Q: What does SCAN0 give for ordered AlP0.5Sb0.5 (P3m1) ((0001)-plane biaxial strain: +3%, cell clamped out of plane)?
A: The calculated band gap is 1.61 eV.

Q: What does PBEsol give for Bi3SbNb4O16 (P1) (remark: doubtful: the cell isn't fully relaxed)?
A: The calculated band gap is 2.37 eV.

Task: estimate the HSEsol result for Mn2AlB2 MAB phase (+2% isotropic strain within the (001) plane).
Answer: calculated band gap 0.00 eV
In experiments on unstrained Mn2AlB2 (Cmmm), the band gap is 0 eV (metallic, no gap).

Q: What does HSE06 give for Sn6STe5 (P-3m1) (external pressure of 2 GPa)?
A: The calculated band gap is 0.00 eV.

Q: What does HSE06 give for Mn3PtC (P-4m2) (remark: doubtful)?
A: The calculated band gap is 0.00 eV.

Task: estimate the GW (G₀W₀@r²SCAN) result for Sr3Ga3Ge2SbO14 (P321) (+3% biaxial strain in the (0001) plane).
Answer: calculated band gap 5.36 eV

Task: estimate the HISS result for YNbO4 (P2/c) (ε_[100] = -1.2%, uniaxial).
Answer: calculated band gap 5.91 eV
In the lab, unstrained YNbO4 (monoclinic fergusonite, C2/c) shows a band gap of 4.55 eV (powder, UV-vis diffuse reflectance).

Q: What does LDA give for Mg3CdO4 (R-3m)?
A: The calculated band gap is 2.47 eV.

Task: estimate the LDA result for Pd2ZnAl (P4/mmm) (using the Pd2AuAl cell parameters).
Answer: calculated band gap 0.00 eV

Q: What does HSE06 give for YNbSn (P4/nmm)?
A: The calculated band gap is 0.00 eV.

Task: estimate the PBEsol result for HfZrNb2Si2 (I4mm).
Answer: calculated band gap 0.00 eV

Q: What does HSE06 give for PtAg3 (Pm-3m) (external pressure of 4 GPa)?
A: The calculated band gap is 0.00 eV.

Q: What does PBEsol0 give for MgPb4SSe4 (R3m)?
A: The calculated band gap is 1.74 eV.

Q: What does HISS give for Zn6S5Te (Cm)?
A: The calculated band gap is 2.27 eV.

Q: What does PBEsol+DMFT give for NbIr2Cu (P4/mmm)?
A: The calculated band gap is 0.00 eV.

Q: What does HSE06 give for NbNi2 (I4/mmm)?
A: The calculated band gap is 0.00 eV.

Q: What does PBEsol give for Ga3As2Sb (P3m1) (on the lattice of In3As2Sb)?
A: The calculated band gap is 0.00 eV.

Q: What does LDA give for ZrCuSi2 (P4/nmm) (using the ZrCuGe2 cell parameters)?
A: The calculated band gap is 0.00 eV.

Q: What does DD-RSH-CAM give for ZrSnPtS6 (P3m1) (+2.25% shear strain between [11-20] and [1-100])?
A: The calculated band gap is 1.28 eV.

Q: What does HSE06+D3(BJ) give for orthorhombic CuGeO3 (Pmma) (-1% uniaxial strain along [010]) (remark: not the ground state)?
A: The calculated band gap is 3.42 eV.
As measured, unstrained CuGeO3 (orthorhombic chain germanate, Pmma) has a band gap of 3.5 eV (optical absorption).

Task: estimate the HSE06 result for Rb2ZnSnTe4 (I-42m).
Answer: calculated band gap 1.57 eV

Task: estimate the HSE06 result for K3SbSe3 (R3m).
Answer: calculated band gap 2.82 eV

Q: What does N12-SX give for HfSnPt2Se8 (P2/m)?
A: The calculated band gap is 0.98 eV.

Q: What does PBEsol give for Ba2Bi2O2Te3 (C2/m)?
A: The calculated band gap is 1.20 eV.